Computed values

We ran r2SCAN on trigonal ordered KSe0.25S0.75 (P3m1) and found that its average high-frequency dielectric constant is 3.252 and its orientationally averaged refractive index in the long-wavelength limit is 1.803. When hexagonal molybdenum phosphide is calculated with r2SCAN, the lowest zone-center optical phonon frequency (negative if imaginary) is 398.8 1/cm. Measurements on unstrained Fe3Al (Fm-3m) find an ordered moment of 2.18 μB (for Fe). When Fe3Al (Fm-3m) (+2% biaxial strain in the (001) plane, other dimensions held) is calculated with WC, the average DOS within approximately ±0.2 eV of the Fermi level is 1.073 states/eV per atom, the average band velocity magnitude at E_F is 2.387 10⁵ m/s, the spin polarization near the Fermi level is -51.83 % and the maximum site-projected spin moment is 2.451 μ_B. We ran r²SCAN+rVV10 on monoclinic Cd5 O6 Sr1 (C2/m) and found that its mean atomic volume is 13.5 A^3/atom. When tetragonal cadmium tin nitride (I-42d) is calculated with WC, the lowest zone-center optical phonon frequency (negative if imaginary) is 98.01 1/cm. We ran rVV10 on trigonal Ge1 S1 Sb4 Te6 (P-3m1) (remark: without LO-TO splitting) and found that its highest phonon wavenumber at q = 0 (without LO–TO splitting) is 197 1/cm. We ran r2SCAN on TiRuNiZn (Pmmm) and found that its electron-phonon coupling constant λ is 0.098 and its average distance an electron travels between collisions at 300 K is 23.15 nm. As measured, BaMoO4 (scheelite, I41/a) has an optical gap of 4.5 eV (powder, ball-milled 5 h at 500 rpm, crystallite size 24 nm, UV-Vis absorption). When BaMoO4 (I41/amd) is calculated with AM05, the theoretical energy band gap is 3.99 eV. We ran r2SCAN on rhombohedral As7 B3 Ga4 (R3m) and found that its lowest zone-center optical phonon frequency (negative if imaginary) is 43.62 1/cm, its average lattice thermal conductivity at 300 K is 30.72 W/m·K, its lattice thermal conductivity perpendicular to the c axis at 300 K is 33.80 W/m·K, its κ_L along the c axis at 300 K is 24.56 W/m·K and its mean phonon thermal conductivity κ_ph at 300 K, excluding phonon-isotope scattering is 31.58 W/m·K. We ran G0W0+BSE on KCO2H (Cmcm) and found that its E_b (lowest direct exciton) is 3.739 eV and its refractive index at λ = 589 nm from the Bethe–Salpeter equation is 1.506. When InVSe2 (P-6m2) (+1.5% shear strain between [0001] and [1-100]) is calculated with PBEsol (remark: without LO-TO splitting), the highest phonon wavenumber at q = 0 (without LO–TO splitting) is 384 1/cm. We ran RPA@r²SCAN on trigonal ordered Sc0.5Ga0.25Al0.25N (P3m1) and found that its heat of formation is -1.36 eV/atom. When tetragonal Hf1 O8 Si1 Zr2 (I-42m) is calculated with OFR2, the mean atomic volume is 10.6 A^3/atom. When half-Heusler HfPtGe is calculated with LDA, the B_0 is 175 GPa. We ran PBEsol on Co3Pt3Ni2 (Fmmm) and found that its total magnetic moment per atom is 1.01 μB/atom. When rhombohedral B2 P1 Sb1 (R3m) is calculated with optB86b-vdW, the mean atomic volume is 14.9 A^3/atom. We ran PBEsol on tetragonal Au1 Mg2 Sc1 (P4mm) (remark: doubtful) and found that its average band velocity magnitude at E_F is 5.241 10⁵ m/s. In the lab, KNbO3 (Amm2) shows a refractive index of 2.3. We ran HSE06+BSE on rhombohedral perovskite potassium niobate and found that its E_b (lowest direct exciton) is 0.577 eV, its spectral position of the lowest-energy bright exciton is 4.055 eV and its refractive index at λ = 589 nm from the Bethe–Salpeter equation is 2.339. As measured, Ga2O3 (C2/m) has an electronic permittivity of 3.61. As measured, Ga2O3 (β, C2/m) has a refractive index of 1.95 (at 800 nm, approximate, anisotropy very small). When cubic gallium oxide (Ia-3) is calculated with r²SCAN+D3(BJ), the lowest zone-center optical phonon frequency (negative if imaginary) is 146.2 1/cm, the average high-frequency dielectric constant is 3.901, the orientationally averaged refractive index in the long-wavelength limit is 1.975 and the extraordinary minus ordinary refractive index is 0.000. When monoclinic Fe3 Li1 Na2 O6 (C2/m) is calculated with HSE06, the average distance from Na to its 6 nearest neighbors is 2.318 Å and the average distance from Li to its 6 nearest neighbors is 2.276 Å. When ThSF2 (Pmmn) is calculated with SevenNet-0+D3(BJ) (machine-learned potential), the heat of formation is -3.38 eV/atom. When tetragonal Pd1 Si3 Ti4 (P4/mmm) is calculated with vdW-DF3-opt1, the heat of formation is -0.61 eV/atom. When rhombohedral ordered Cd0.5Hg0.25Zn0.25S (R3m) is calculated with TM (remark: doubtful: it includes the strain energy of another functional's geometry), the heat of formation is -0.49 eV/atom. We ran HSE06 on cubic Cu1 Ga1 Ir1 Pd1 (F-43m) (+1% biaxial strain in the (001) plane) and found that its theoretical energy band gap is 0.00 eV.